Calculated properties

ceria (CeO2) (space group Fm-3m) by r²SCAN -> lowest optical phonon at the zone centre (negative if imaginary) 267.4 cm⁻¹, mean electronic relative permittivity 6.935, long-wavelength refractive index (mean over directions) 2.633, birefringence (extraordinary less ordinary index) 0.000 [observed: electronic permittivity = 5.31 (single crystal, transmissivity and reflectivity), refractive index = 2.2 (fluorite, infrared)]
Al₂B₂GaN₅ (space group Cm), sheared by +3.6% between the [001] and [010] axes by PET-MAD-S 1.6 (machine-learned potential) -> energy relative to the unstrained cell 6.179 meV/atom, shear stress 6.278 GPa